r2SCAN predicts that a two-dimensional (2D) nanosheet of ZrPI (remark: doubtful) has an EA of 4.81 eV. PET-OMat-S (machine-learned potential) gives SnGe [P63mc] a ΔE (vs. I-4m2 phase) of -129.8 meV per atom. LDA predicts that Mo4SSe7 [P3m1] has a conduction-band effective mass of 0.59 mₑ. r2SCAN predicts that triclinic Cd2SnGeAs4 [P1] has a mass per unit volume of 5.473 g/cm^3, a mean NN distance of 2.513 Å, an a of 7.344 Å, a lattice constant b of 7.353 Å and a cell length c of 8.536 Å. PBEsol predicts that monoclinic TaNbN2 [Cm] has a N-site bond length averaged over the 6 nearest neighbours of 2.219 Å. LDA predicts that Mn6AuZnN2 [P4/mmm] has a mean atomic volume of 10.5 A^3/atom. HSE03 gives rhombohedral ZnCl2 [R-3m] a calculated smallest direct gap of 5.626 eV. PBE gives tetragonal CoPtNi2Al4 [I4/mmm] (-1.5% (001) biaxial strain, out-of-plane dimension fixed) a mean NN distance of 2.526 Å, a minimum first-shell distance around Co of 2.526 Å and a longest center-to-vertex distance in the Co coordination polyhedron of 2.526 Å. optB88-vdW gives TaVMo2Se8 [P-6m2] a net spin moment of 0.08 μB/atom. rev-vdW-DF2 predicts that WReTe4 [P-6m2] has a mean atomic volume of 25.7 A^3/atom. LDA gives rock-salt MnS (remark: not the ground state) a net spin moment of 1.70 μB/atom. r2SCAN gives rhombohedral LiBiCl6 [R-3] (ε_[0001] = +1%, uniaxial) a calculated electronic band gap of 1.02 eV. HSE06 predicts that orthorhombic Cs2MnTe2 [Ibam] (ε_[010] = -3%, uniaxial) has a calculated electronic band gap of 2.68 eV. PBEsol gives ferroelectric LiNbO3 [R3c] (+1.6% uniaxial strain along [0001]) a strain averaged over the two transverse directions of -0.424 %. PBEsol gives rutile TiO2 [P42/mnm] (+1.5% biaxial strain in the (001) plane, other dimensions held) (remark: doubtful) a lowest ω_opt(Γ) (< 0 if imaginary) of -63.11 1/cm. SevenNet-l3i5+D3(BJ) (machine-learned potential) predicts that SiGeO4 [P1] has an energy relative to the P21 ordering of -16.93 meV per atom. When CdS (F-43m) is measured, the highest zone-centre phonon is 246 cm⁻¹ (film, 4.1 nm, 100 K, in situ resonant Raman). revPBE+D3 gives zinc-blende CdS (ε_[111] = +0.75%, uniaxial) (remark: without LO-TO splitting) a highest Γ-point phonon frequency of 248 1/cm. PET-OMat-S (machine-learned potential) gives orthorhombic IrCo2Si6 [Immm] a formation energy from the elements of -0.45 eV/atom. Experimentally, ZrSi (Pnma) has a density of 5.6 g/cm³. PBE gives orthorhombic ZrSi [Cmmm] a mass per unit volume of 5.433 g/cm^3, a mean NN distance of 2.743 Å, an a of 3.927 Å, a lattice constant b of 4.847 Å, a cell length c of 3.831 Å and a Zr-site bond length averaged over the 12 nearest neighbours of 2.984 Å. mBJ predicts that Cd2Zn2S3Se [P3m1] (+0.5% uniaxial strain along [0001]) has a calculated smallest direct gap of 2.597 eV. LDA gives orthorhombic HgAsNI2 [Amm2] a mean atomic volume of 29.4 A^3/atom. Measurements on unstrained CdIn2Se4 (phase not stated) find a band gap of 1.55 eV (298 K). PBEsol gives tetragonal CdIn2Se4 [I-42m] ((001) in-plane biaxial strain of +2.4%) a calculated electronic band gap of 0.65 eV. PBE+U predicts that TiSiO4 [Cmmm] has a conduction-band effective mass of 0.90 mₑ. TPSS gives tetragonal Lu2YAlO6 [I4/m] (remark: doubtful) a directional harmonic mean hole mass ⟨1/mh*⟩⁻¹ of 1.814 mₑ.